Computed values

Experiment gives unstrained Ti (P6/mmm) a = 4.62, c = 2.829 Å (300 K, X-ray diffraction). Experiment gives unstrained Ti (hexagonal, P63/mmc) a density of 4.54 g/cm³. r²SCAN gives Ti (P6/mmm) (-0.5% uniaxial strain along [0001]) a lattice constant a of 4.572 Å, a lattice constant c of 2.810 Å, a density of 4.687 g/cm³, a mean distance to the nearest neighbour of 2.697 Å, a shortest distance from Ti to its first shell of neighbours of 2.640 Å and a longest distance from Ti to its first shell of neighbours of 2.990 Å. MS0 predicts that In₂MgSiN₄ (I4̄2m) (biaxial ε∥ = +1.6%, (001) plane) has a calculated smallest direct gap of 1.770 eV. r²SCAN predicts that SnSi6C3Ge4 (Cm) (-0.75% uniaxial strain along [100]) has a density of states within about 0.4 eV of the Fermi level of 0.156 states/eV per atom. PET-MAD-S 1.6 (machine-learned potential) gives Hf2AuAl (I4/mmm) a shear modulus (Hill average) of 55.65 GPa, a Young's modulus (Hill average) of 146.6 GPa, an elastic constant C11 of 171.7 GPa, an elastic constant C12 of 96.01 GPa, an elastic constant C13 of 117.2 GPa and an elastic constant C33 of 213.1 GPa. HSE predicts that Ni₃IrTi₄ (R3̄m) (biaxial ε∥ = +0.8%, (0001) plane) has a volume of 13.8 Å³/atom. GGA-PBEsol predicts that PbSiP2 (I-42d) (on the lattice of CdSiP2) has a calculated band gap of 0.00 eV. RPA@r²SCAN predicts that ScPtAgAl (F-43m) has a formation energy of -0.76 eV/atom. PBEsol+SOC gives PrSeCl (P4/nmm) (in the PrTeCl lattice) a largest spin moment on one atom of 1.929 μB and a largest orbital moment on one atom, in size of 1.766 μB. PET-OMAD-S+D3(BJ) (machine-learned potential) predicts that C₃₂H₃₀O₈S₂ (P1̄) (under 1 GPa) has a lowest optical phonon at the zone centre (negative if imaginary) of 17.58 cm⁻¹. PET-MAD-S 1.6 (machine-learned potential) predicts that Ag₃CuZn (Cm) has a lowest optical phonon at the zone centre (negative if imaginary) of 64.57 cm⁻¹. r²SCAN predicts that NpP2 (P4/nmm) has a density of states within about 0.2 eV of the Fermi level of 0.656 states/eV per atom, a spin polarisation near the Fermi level of 57.74 % and a largest spin moment on one atom of 3.057 μB. r²SCAN+rVV10 predicts that Pb2CdBeTe4 (P3m1) has an electron effective mass of 0.56 m_e. r²SCAN predicts that V₂LuLaO₈ (I4̄m2) (biaxial ε∥ = -2.4%, (100) plane) has a volume of 13.5 Å³/atom. HSE12s gives Co3NiGe4 (C2/m) a volume of 12.8 Å³/atom. PET-OMat-S (machine-learned potential) predicts that Pt₃Nb (Pm3̄m) has a longitudinal speed of sound in a polycrystal of 4.477 km/s, a transverse speed of sound in a polycrystal of 2.122 km/s and an elastic Debye temperature of 282.0 K. Experiment gives unstrained Cu4Si (phase not stated) a density of 7.53 g/cm³. r²SCAN predicts that Cu₄Si (I4/m) (+0.5% strain applied along the [110] axis) has a lattice constant c of 3.658 Å, a density of 8.091 g/cm³, a mean distance to the nearest neighbour of 2.474 Å, a shortest distance from Cu to its first shell of neighbours of 2.471 Å and a longest distance from Cu to its first shell of neighbours of 2.572 Å.